[LAK] hafnium titanium nitride HfTi₄N₅ (space group I4/m, tetragonal): mean atomic volume = 10.2 Å^3/atom
[PBE] platinum nickel silicide PtNiSi₂ (space group Pmc2₁, orthorhombic), -0.75% equibiaxial strain in (001): maximum first-shell bond length around silicon = 2.762 Å, (001) out-of-plane strain = 0.620 %
[PBE+U] cesium manganese mercury fluoride Cs₄Mn₃HgF₁₂ (space group R-3m, rhombohedral): net spin moment = 0.25 μB per atom
[PBEsol] scandium vanadium thallium carbide Sc₃V₃Tl₂C₂ (space group P-4m2, tetragonal) (remark: doubtful: it includes the strain energy of another functional's geometry): formation energy from the elements = -0.31 eV/atom
[PBEsol] W, +2% equibiaxial strain in (001): DOS near E_F (about ±0.2 eV) = 0.465 states/eV per atom, average Fermi velocity = 7.958 10⁵ m/s, average in-plane normal stress (+ tensile, − compressive) = 10.72 GPa
[PBE] zinc-blende BeO (remark: without LO-TO splitting): highest phonon wavenumber at q = 0 (without LO–TO splitting) = 693 cm⁻¹ [lab value: BeO (bromellite, P63mc): highest zone-centre phonon = 1097 cm⁻¹ (Raman)]
[SCAN] NbVCN (space group P3m1, trigonal), +1.5% equibiaxial strain in (0001): DOS near E_F (about ±0.2 eV) = 0.545 states/eV per atom, average Fermi velocity = 3.505 10⁵ m/s, energy relative to the unstrained structure = 9.173 meV per atom, average in-plane normal stress (+ tensile, − compressive) = 9.738 GPa
[PBE] β-FeB (space group Pnma, orthorhombic), NM calculation: mean atomic volume = 7.9 Å^3/atom [lab value: FeB (Pnma): volume = 8.23 Å³/atom (300 K, diffraction)]
[PBE] scandium titanium nitride ScTi₃N₄ (space group Pm-3m, cubic), +2% equibiaxial strain in (001): ρ_calc = 4.925 g cm⁻³, average distance from each atom to its closest neighbor = 2.137 Å, min. N–1NN distance = 2.137 Å, maximum first-shell bond length around nitrogen = 2.197 Å, (001) out-of-plane strain = -0.785 %
[PBE] Zr₂Hf₄C₃N₃ (space group Cm, monoclinic), +2.4% equibiaxial strain in (010): maximum first-shell bond length around zirconium = 2.453 Å, (010) out-of-plane strain = -1.204 %
[PBE] Hf3ZrO8 (space group Pmm2), -2.4% biaxial strain in the (100) plane: effective mass of electrons = 0.85 m0
[PBEsol] intermetallic Au₃Cu₃Sn₅In (space group P3m1, trigonal): calculated energy gap = 0.00 eV